When orthorhombic MnCd₃SeTe₃ (Amm2) (pressurized to 4 GPa) is calculated with DFT (PBEsol), the calculated bandgap energy is 0.3 eV. We ran DFT (PBEsol) on rhombohedral GaB₄N₃P₂ (R3m) and found that its cell volume per atom is 9 Å³/atom. We ran PET-MAD-S 1.6 (machine-learned potential) on cubic MgLiF₃ (Pm3̄m) and found that its cell volume per atom is 11 Å³/atom. When tetragonal FePt₂Ni (P4/mmm) is calculated with DFT (PBE), the density of states within about 0.2 eV of the Fermi energy is 0.789 states/eV per atom, the average Fermi velocity is 3.712 10⁵ m/s, the electron spin polarization in an energy window around E_F is -54.41 % and the largest single-site spin moment (m_max) is 3.182 Bohr magnetons. We ran MACE-MPA-0 (machine-learned potential) on hexagonal NbSi₂ (P6₂22) (cell parameters taken from MoSi₂) and found that its second-order elastic constant C44 is 155.5 GPa, its Hill-averaged Poisson ratio is 0.275, its aggregate compressional wave velocity V_P is 9.475 km/s, its transverse sound velocity v_t of the polycrystalline aggregate is 5.280 km/s and its Debye temperature (elastic) is 735.6 K. Experimentally, unstrained NbSi2 (P6222) has a Debye temperature of 608 K (calorimetric, low-temperature specific heat). Experimentally, unstrained NbSi2 (P6422) has a C44 of 145.3 GPa (single crystal, resonant ultrasound spectroscopy) and a Poisson's ratio of 0.18 (single crystal, isotropic average of resonant ultrasound elastic constants). We ran DFT (LDA) on orthorhombic CsNaCl₂ (Cmcm) and found that its conduction-band effective mass is 0.39 m_0. We ran hybrid DFT (HSE06) on trigonal CdMgSSe (P3m1) and found that its calculated bandgap energy is 2.2 eV. When rhombohedral Ba₃RhMn₂O₉ (R3m) is calculated with PET-OMat-S (machine-learned potential), the shear modulus (VRH average) is 46.57 GPa, the Young's modulus (Voigt–Reuss–Hill average) is 119.2 GPa, the second-order elastic constant C11 is 175.8 GPa, the second-order elastic constant C12 is 55.32 GPa, the second-order elastic constant C13 is 40.07 GPa and the second-order elastic constant C33 is 189.8 GPa. We ran DFT (PBE) on trigonal InGaAlP₃ (P3m1) (+2% biaxial strain in (0001), no Poisson relaxation) (remark: doubtful: it includes the strain energy of another functional's geometry) and found that its E_strain is -10.52 meV/atom. We ran rev-vdW-DF2 on tetragonal CdAlGaS₄ (I4̄) (biaxially strained by -3% in the (110) plane) and found that its conduction-band effective mass is 0.24 m_0. When ZrHfMo2Si4 (Pmm2) is calculated with optB88-vdW, the cell volume per atom is 17 Å³/atom. When Ga5AlP3As3 (Cm) (-1% uniaxial strain along [100]) is calculated with DFT (PBEsol), the longest Ga bond length in the first coordination shell is 2.445 Å and the average transverse strain is 0.309 %. When monoclinic Ta₅NbC₂N₄ (Cm) is calculated with DFT (PBEsol), the density of states within about 0.4 eV of the Fermi energy is 0.231 states/eV per atom. We ran DFT (PBEsol) on orthorhombic SbAlPAs (Pmm2) and found that its density of states within about 0.4 eV of the Fermi energy is 0.276 states/eV per atom. When monoclinic YScGa₂N₄ (Cm) is calculated with DFT (PBE), the cell volume per atom is 12 Å³/atom. We ran optB88-vdW on SnHfO3 (R-3) and found that its cell volume per atom is 18 Å³/atom. When B2 AlCo is calculated with DFT (PBE), the aggregate compressional wave velocity V_P is 7.280 km/s, the transverse sound velocity v_t of the polycrystalline aggregate is 4.222 km/s and the Debye temperature (elastic) is 616.5 K. Measurements on it find a Debye temperature of 630 K (calorimetric, adiabatic low-temperature calorimetry). When tetragonal PbZrO₃ (P4mm) is calculated with rev-vdW-DF2, the density ρ is 7.847 g cm⁻³, the mean nearest-neighbor separation is 2.150 Å, the a is 4.145 Å, the c-axis lattice parameter is 4.266 Å and the average distance from the Zr site to the atoms in its nearest-neighbour shell is 1.988 Å. Measurements on PbZrO3 (Pbam) find a density of 8.3 g/cm³. We ran r2SCAN+rVV10 on trigonal InB₂N₂Sb (P3m1) (pressurized to 1.5 GPa) and found that its cell volume per atom is 12 Å³/atom. We ran SevenNet-0 (machine-learned potential) on cubic CdSe (Fm3̄m) (input space group Pnma, No. 62) and found that its E − E_rocksalt is 0.00 meV/atom. We ran DFT (PBEsol) on trigonal GeSi₃O₈ (P3) and found that its cell volume per atom is 16 Å³/atom. When orthorhombic Hg₂CoF₆ (Pnnm) is calculated with PBE+U, the a is 5.161 Å, the length of lattice vector b is 5.173 Å and the c-axis lattice parameter is 10.53 Å. When tetragonal B₂PN (P4̄m2) (biaxially strained by -1.6% in the (001) plane) is calculated with GFN1-xTB (tight binding), the calculated bandgap energy is 2.5 eV. We ran rev-vdW-DF2 on WSe2 (P63/mmc) (on the lattice of WS2) and found that its shear modulus (VRH average) is 75.73 GPa, its Young's modulus (Voigt–Reuss–Hill average) is 186.5 GPa, its second-order elastic constant C11 is 284.9 GPa, its second-order elastic constant C12 is 65.24 GPa and its second-order elastic constant C13 is 51.20 GPa. Experimentally, WSe2 (P63/mmc) has a Young's modulus of 258.6 GPa (monolayer).